DFT results

Q: What does HSE give for GeSiO4 in Cmmm (on the lattice of SnSiO4)?
A: The calculated band gap is 2.55 eV.

Task: estimate the HSE result for Sb3As in R-3m ((0001) biaxial strain, ε = +3%).
Answer: calculated band gap 0.00 eV

Q: What does PW91 give for AuBa2SbS4 in Pmmm?
A: The calculated band gap is 0.00 eV.

Task: estimate the HSE06@PBE result for SnZn2SiO6 in R3 ((11-20) in-plane biaxial strain of +3%, no out-of-plane cell relaxation).
Answer: calculated band gap 3.34 eV

Task: estimate the LAK result for ZrBaO2 in R3m (uniaxial ε_[0001] = -3%, ε_⊥ = 0).
Answer: calculated band gap 0.20 eV

Task: estimate the B3LYP result for AlN in P6_3/mmc.
Answer: calculated band gap 3.42 eV
In the lab, AlN (wurtzite, P63mc) shows a band gap of 6.2 eV (298 K).

Task: estimate the PBE+D4 result for Al2B2N3As in R3m (at 3 GPa).
Answer: calculated band gap 0.00 eV

Q: What does WC give for AgLaOTe in P3m1?
A: The calculated band gap is 0.00 eV.

Q: What does HSE06@PBE give for Cs2CdSnBr5Cl in Amm2?
A: The calculated band gap is 1.16 eV.

Task: estimate the rSCAN result for AlGa in Cm.
Answer: calculated band gap 0.00 eV

Task: estimate the GW (G₀W₀@LDA) result for GeTiO4 in Cmmm (using the GeSiO4 cell parameters).
Answer: calculated band gap 3.42 eV

Q: What does GGA-PBE give for a sheet of BiSnSbSe4?
A: The calculated band gap is 0.54 eV.

Task: estimate the HSE result for Sn2GeSi5 in Cm (remark: doubtful: the step to a band edge, which was taken from another method's bands, may not hold here).
Answer: calculated band gap 0.17 eV

Task: estimate the HSE06@PBE result for HfZrGe2O8 in I-4 (-1% biaxial strain in the (001) plane).
Answer: calculated band gap 6.01 eV

Q: What does BLYP give for Pt2CsS3 in R-3m?
A: The calculated band gap is 1.29 eV.

Task: estimate the RPBE result for FePt2Ni4 in R-3m (-2.4% biaxial strain in the (0001) plane).
Answer: calculated band gap 0.00 eV

Task: estimate the r2SCAN+D3(BJ) result for TaSnPt2Se8 in P2/m.
Answer: calculated band gap 0.00 eV

Task: estimate the SCAN result for Ge5Si3 in Amm2 (at 5 GPa).
Answer: calculated band gap 0.51 eV

Task: estimate the HSE result for Mo2S2SeTe in P3m1 (ε_[11-20] = +2%, uniaxial).
Answer: calculated band gap 0.60 eV

Task: estimate the GW (G₀W₀@PBE) result for LuLaO3 in P3m1 (at 16 GPa) (remark: doubtful: the result may have an error that comes from the set-up or the analysis).
Answer: calculated band gap 4.06 eV
When LuLaO3 (perovskite, Pnma) at ambient pressure is measured, the optical gap is 5.6 eV.

Q: What does GGA-PBE give for HfAl2PbO6 in Imm2 ((010) in-plane biaxial strain of -3%, no out-of-plane cell relaxation)?
A: The calculated band gap is 2.84 eV.

Q: What does GGA-PBEsol give for GaTlTe2 in I4/mcm (ε_[001] = -1.5%, uniaxial)?
A: The calculated band gap is 0.20 eV.
Experimentally, unstrained GaTlTe2 (I4/mcm) has a band gap of 1.2 eV (indirect).

Q: What does GW (G₀W₀@PBEsol) give for CsHClF in Ima2?
A: The calculated band gap is 8.19 eV.

Task: estimate the LAK result for NbMo2CN2 in Pm.
Answer: calculated band gap 0.00 eV

Q: What does HSE give for AuInCl4 in C2/m (at 2 GPa)?
A: The calculated band gap is 2.27 eV.

Task: estimate the GGA-PBE result for NbTaAsP in Pmm2 (uniaxial ε_[010] = +1.6%, ε_⊥ = 0).
Answer: calculated band gap 0.00 eV

Task: estimate the LDA result for MgNa2Se2 in Ibam.
Answer: calculated band gap 1.92 eV

Q: What does GGA-PBEsol give for PbGeSi in Imma (using the SnGeSi cell parameters)?
A: The calculated band gap is 0.00 eV.

Q: What does r2SCAN+D4 give for ZnCu6Mg in P4/mmm?
A: The calculated band gap is 0.00 eV.

Task: estimate the GLLB-SC result for ZnCd2Te3 in P3m1.
Answer: calculated band gap 1.16 eV

Q: What does HSE give for SnTi2Pb3O9 in P4mm ((001) biaxial strain, ε = -1.6%)?
A: The calculated band gap is 2.77 eV.

Q: What does r²SCAN give for SnGe7 in Pmm2 (+1.6% biaxial strain in the (001) plane)?
A: The calculated band gap is 0.00 eV.
Experimentally, SnGe7 (alloy, Fd-3m) has a band gap of 0.44 eV (film, 295 K, micro-photoluminescence peak of the direct band-edge emission).